Computed values

## YInSe3 [#156]
MACE-MPA-0+D3(BJ) (machine-learned potential) results
shear modulus (Hill average): 11.71 GPa
Young's modulus (Hill average): 31.28 GPa
elastic constant C11: 62.32 GPa
elastic constant C12: 26.31 GPa
elastic constant C13: 19.11 GPa
elastic constant C33: 40.32 GPa

## Cs2H2S [#15]
G0W0+BSE results
binding energy of the lowest direct exciton: 0.628 eV
energy of the lowest bright exciton: 4.272 eV
refractive index at 589 nm with excitons: 2.016

## IrRhCuSi [#216]
HSE06 hybrid DFT results
formation energy: -0.60 eV per atom

## Ta2As [#189]
r2SCAN meta-GGA results
density of states within about 0.2 eV of the Fermi level: 0.462 states/eV per atom

## ordered In0.8Ga0.2As [#82], same cell size and shape as In4GaP5
r2SCAN meta-GGA results
remark: without LO-TO splitting
highest zone-center phonon: 286 cm⁻¹
lab value: unstrained In0.8Ga0.2As (alloy, F-43m): highest zone-centre phonon = 250 cm⁻¹ (far-infrared reflectivity)

## TiNbNi2Zn2 [#164], -2% strain applied along the [1-100] axis
DFT (PBEsol) results
lowest optical phonon at the zone centre (negative if imaginary): 104.6 cm⁻¹

## In3GaPSb3 [#6], sheared by +4.5% between the [001] and [010] axes
DFT (PBEsol) results
energy relative to the unstrained cell: 4.881 meV/atom
shear stress: 1.142 GPa

## CsHgInCl6 [#149]
DFT-LDA results
remark: doubtful: it includes the strain energy of another functional's geometry
formation energy: -1.32 eV per atom

## Mg3Cu2In [#123], biaxially strained by -1.5% in the (001) plane
r2SCAN meta-GGA results
remark: doubtful: the k-mesh, or the interpolation on it, may be too coarse; without LO-TO splitting
highest zone-center phonon: 266 cm⁻¹

## In3PAs2 [#36]
GFN1-xTB (tight binding) results
shear modulus (Hill average): 17.24 GPa
Young's modulus (Hill average): 47.05 GPa
Poisson's ratio (Hill average): 0.364
Vickers hardness (empirical estimate): 2.604 GPa
longitudinal speed of sound in a polycrystal: 3.909 km/s
transverse speed of sound in a polycrystal: 1.806 km/s

## SrCaAgSb [F-43m]
AM05 results
remark: without LO-TO splitting
highest zone-center phonon: 149 cm⁻¹

## K4NiSb2S8 [#2], same cell size and shape as K4NiP2S8
HSE06 hybrid DFT results
remark: without LO-TO splitting
highest zone-center phonon: 424 cm⁻¹

## PbSnSe2 [#123], biaxially strained by +1.6% in the (001) plane
BEEF-vdW results
lowest optical phonon at the zone centre (negative if imaginary): -74.77 cm⁻¹

## Mg5CdZn2O8 [#123]
DFT (PBEsol) results
static dielectric constant: 18.7

## In2TaNbO8 [#3], biaxially strained by -1.5% in the (010) plane
r2SCAN meta-GGA results
static dielectric constant: 17.6

## TiRu2PtAl2 [#65]
r2SCAN+rVV10 results
volume: 13.8 Å³ per atom

## KMg2GaO4 [#121]
r2SCAN meta-GGA results
formation energy: -2.32 eV per atom

## MnNi5 [Cmmm], +2.25% shear strain between [100] and [010]
r2SCAN+rVV10 results
density of states within about 0.2 eV of the Fermi level: 0.657 states/eV per atom
spin polarisation near the Fermi level: -55.01 %
largest spin moment on one atom: 3.585 μB
energy relative to the unstrained cell: 2.611 meV/atom
shear stress: 3.382 GPa

## ordered Sn0.75Ge0.25Se [#6]
DFT-LDA results
lowest optical phonon at the zone centre (negative if imaginary): 32.66 cm⁻¹

## BaSrSbF [P4/nmm]
PET-MAD-S 1.6 (machine-learned potential) results
volume: 32.0 Å³ per atom

## Ti2SnN [#166], same cell size and shape as Ti2GeN
HSE06 hybrid DFT results
remark: without LO-TO splitting
highest zone-center phonon: 667 cm⁻¹

## AlB2N3 [#44], +2% biaxial strain parallel to (010), zero out-of-plane strain
LAK results
energy relative to the unstrained cell: 11.95 meV/atom
mean in-plane stress, positive in tension: 13.62 GPa

## Ba3CoO6 [C2/m]
DFT (PBEsol) results
density of states within about 0.2 eV of the Fermi level: 0.615 states/eV per atom
spin polarisation near the Fermi level: -98.11 %
largest spin moment on one atom: 1.566 μB

## Ba3Mg4O7 [#71]
DFT (PBEsol) results
volume: 16.2 Å³ per atom